Formula  Symmetry  Theory  Computed band gap [eV]  experiment
AuTaO3  R-3c  HSE06  2.09  -
molybdenum  Im-3m  HSE06  0.00  band gap 0 eV (a metal, no gap)
C2In2TiV3  P3m1  PBEsol  0.00  -
GeK2MgSe4  I-42m  HSE06  2.96  -